Calculated properties

| compound | symmetry | experiment | functional | result |
|---|---|---|---|---|
| ordered Sc<sub>0.125</sub>Al<sub>0.875</sub>N | P3m1 | - | an optimally tuned hybrid (PBE-based) | SR exact-exchange weight from optimal tuning 25.7 %; position variance ⟨r²⟩ − ⟨r⟩² of the tuning Wannier function 1.41 Å² |
| alpha-MnS | Fm-3m | - | DFT-r2SCAN | modulus of rigidity 48 GPa; elastic modulus 120 GPa |
| PbInSeI | P21/m | - | r2SCAN+rVV10 | net spin moment 0.00 μ_B/atom |
| F7 O1 P1 | P2<sub>1</sub> | - | the Bethe-Salpeter equation for an X-ray absorption spectrum (on r2SCAN's bands) | BSE absorption cross-section at the first O K-edge peak 10.18 Mb |
| N4 Si3 | P6<sub>3</sub>/m | N4 Si3 (P63): volume 10.39 Å³/atom (150 K, diffraction) | DFT-r2SCAN | volume 10.8 A^3/atom |
| Al12 Rh1 Y4 | Im-3m | - | DFT-r2SCAN | volume 18.7 A^3/atom |
| Gd1 Ni1 O3 | Pnma | - | DFT-r2SCAN | mass density 8.17 g/cc; E<sub>compound</sub> − E<sub>competing</sub> phases -66 meV/atom; cohesive energy 5.90 eV/atom; Fermi-level density of states 0.11 per eV per atom |
| (100)-oriented La1 S4 Sb1 Tl2 surface | C2 | - | r2SCAN+rVV10 | γ<sub>surf</sub> 0.29 J m-2 |